Calculated properties

crystal, symmetry, case, expt., theory, remark, result
BaZnBO3F, P-6, +3% biaxial strain in the (11-20) plane, unstrained BaZnBO3F (P-6): c = 4.28 Å, r²SCAN, -, cell length c 4.423 Å; D_calc 4.726 g/cm^3; mean nearest-neighbour distance 1.785 Å; min. B–1NN distance 1.378 Å; longest center-to-vertex distance in the B coordination polyhedron 1.381 Å; strain perpendicular to the (11-20) plane -2.493 %
ordered V3Mo0.5W1.5, No. 38, -, -, PET-OMAD-S (machine-learned potential), -, GH 44.05 GPa; E_VRH 123.6 GPa; highest Gamma-point phonon wavenumber of the calculated cell 282.8 cm-1; mixing enthalpy with respect to I4/mmm V3W2 and I4/mmm V3Mo2 0.935 meV/atom; Voigt-Reuss-Hill Poisson ratio ν_VRH 0.403; aggregate compressional wave velocity VP 4.896 km s⁻¹
WNi4Al3, No. 139, -, -, GGA-PBEsol, -, bulk elastic modulus 188 GPa
In2Ga3P3Se3, Pmm2, -, -, LDA, -, mean atomic volume 23.1 A^3/atom
MoPt4, No. 87, "+1% biaxial strain in the (001) plane, other dimensions held", -, PET-OMat-S (machine-learned potential), -, lowest zone-center optical phonon frequency (negative if imaginary) 101.8 cm-1
CaCdCu4O6, No. 25, -1.5% biaxial strain in the (100) plane, -, PBEsol+D3(BJ), -, calculated Eg 0.00 eV
TaNiGe2, No. 123, -, -, PET-OMat-S (machine-learned potential), -, lowest zone-center optical phonon frequency (negative if imaginary) 71.57 cm-1
Zr3Au6Fe2Co, No. 12, -, -, r²SCAN, -, mean atomic volume 16.4 A^3/atom
CsRbTe, No. 216, -, -, LMBJ, -, calculated Eg 3.64 eV
AuIn2Ag2Sb, R-3m, -, -, r²SCAN, -, mean atomic volume 23.7 A^3/atom
InGaSe2I2, No. 8, -, -, TASK, -, harmonic mean of the directional hole effective masses 0.707 m_e
SnGe2S6, No. 15, on the lattice of SnGe2Se6, -, GW (G₀W₀@r2SCAN), -, calculated Eg^dir 3.162 eV
Cs2RbAsF6, Fm-3m, -, -, PET-MAD-S 1.6 (machine-learned potential), without LO-TO splitting, highest optical phonon frequency at Γ 459 cm-1
Ga2Al3N5, Imm2, at 15 GPa, "Al0.6Ga0.4N (alloy, wurtzite, P63mc): band gap 4.72 eV (film, 295 K, optical transmission)", M06-SX, -, calculated Eg^dir 4.987 eV
Au4CaSb2, No. 166, -, -, LDA, -, DOS near EF (about ±0.2 eV) 0.207 states/eV per atom
FePd2Pt, No. 69, -, -, optB86b-vdW, -, calculated Eg 0.00 eV
Cs2HgGeCl6, No. 225, -, -, r²SCAN, -, formation energy from the elements -1.45 eV atom⁻¹
NiSnF6, R-3, at 5 GPa, -, PBEsol+U, -, total magnetic moment per atom 0.25 Bohr magnetons per atom
Ca8SnGeP2, No. 139, at 3 GPa, -, PET-OMat-S (machine-learned potential), without LO-TO splitting, highest optical phonon frequency at Γ 239 cm-1
Li4AuNI2, No. 71, -, -, PBEsol+U, -, Debye temperature derived from elastic moduli 215.8 K
BaMg2Se3, Immm, -, -, HSE, -, mean atomic volume 26.4 A^3/atom
Heusler TaCo2Al, -, -2.25% uniaxial strain along [110], "unstrained TaCo2Al (L2_1, Fm-3m): saturation moment per atom 0.375 μB", WC, -, total magnetic moment per atom 0.48 Bohr magnetons per atom
La3Y2Si2O12, C2/m, -, -, r²SCAN, -, Y–neighbour distance averaged over the 6 closest atoms 2.313 Å; La–neighbour distance averaged over the 6 closest atoms 2.430 Å
PdCu2Sn2, No. 187, -, -, r²SCAN, -, DOS near EF (about ±0.2 eV) 0.262 states/eV per atom
ordered ZnSe0.5Te0.5, No. 156, at 2 GPa, -, Stillinger-Weber (force field), -, lowest zone-center optical phonon frequency (negative if imaginary) 31.00 cm-1
Cd3PBrI2, No. 6, -1.5% uniaxial strain along [010], -, r²SCAN, without LO-TO splitting, highest optical phonon frequency at Γ 346 cm-1
rhombohedral BaBiO3, -, +1.5% biaxial strain in the (11-20) plane, unstrained BaBiO3 (R-3): volume 16.58 Å³/atom (diffraction), PET-MAD-S 1.6 (machine-learned potential), -, mean atomic volume 16.7 A^3/atom
CoNi3Si8, No. 221, -1.5% uniaxial strain along [110], -, MACE-MPA-0 (machine-learned potential), -, mean atomic volume 13.2 A^3/atom
monoclinic CaGe2O5, -, -, -, RS-DDH, -, calculated Eg^dir 5.681 eV
Cs2SI2Cl2Br2, No. 69, -, -, PET-MAD-S 1.6 (machine-learned potential), -, GH 8.81 GPa; E_VRH 22.16 GPa; highest Gamma-point phonon wavenumber of the calculated cell 275.7 cm-1; Voigt-Reuss-Hill Poisson ratio ν_VRH 0.257; aggregate compressional wave velocity VP 2.575 km s⁻¹; polycrystalline transverse sound velocity 1.472 km s⁻¹
InGa5Al2As8, No. 160, -, -, LDA, doubtful: it includes the strain energy of another functional's geometry, formation energy from the elements -0.32 eV atom⁻¹
MgSr2Al7, P-4m2, on the lattice of MgLa2Al7, -, GGA-PBEsol, -, room-temperature resistivity 18.2 μΩ·cm